Simulation summary

crystal	space group	system	experiment	theory	calculated band gap Eg [eV]
cubic strontium titanium trioxide	Pm-3m, cubic	(001) in-plane biaxial strain of +1.5%	unstrained SrTiO3 (perovskite, Pm-3m): band gap 3.25 eV (indirect)	DFT-HSE06	3.26
TiSiC2	P3m1	at 6 GPa	-	DFT-PBEsol	1.09
PtCu3 intermetallic	C2/m, monoclinic	(100) biaxial strain, ε∥ = -2.25%, ε⊥ = 0	unstrained PtCu3 (disordered fcc (A1), Fm-3m): band gap 0 eV (metallic, no gap)	DFT-PBEsol	0.00
YInN2 (yttrium indium nitride)	P-3m1, trigonal	-	-	GLLB-SC	2.03
Cu4ICl3	P-43m, cubic	-	-	DFT-PBEsol	0.57
willemite-II trisilicon tetranitride	-	-	Si3N4 (amorphous): band gap 5.0 eV (298 K)	HSE06@PBE	5.55
Cd2MgSeTe2	P3m1	+2% biaxial strain in the (0001) plane	-	DFT (LDA)	0.29
M'-YTaO4	P2/c	at 15 GPa	YTaO4 (P2/c): optical gap 5.1 eV (at an unstated temperature, from absorption and luminescence, on a powder)	DFT-PBEsol	3.94